- PtCu4 [Immm]: MEAM (force field) atomic volume 12.5 A^3/atom
- wolframite-type TaScO<sub>4</sub>: MACE-MPA-0 (machine-learned potential) atomic volume 12.0 A^3/atom
- 4H-Ge [P6<sub>3</sub>/mmc]: PET-MAD-S 1.6 (machine-learned potential) atomic volume 23.0 A^3/atom; vs experiment: Ge (Fd-3m): volume = 22.64 Å³/atom (298 K, diffraction)
- rock-salt YN [Fm-3m]: PET-OMAD-S (machine-learned potential) atomic volume 14.3 A^3/atom; vs experiment: volume = 14.50 Å³/atom (diffraction)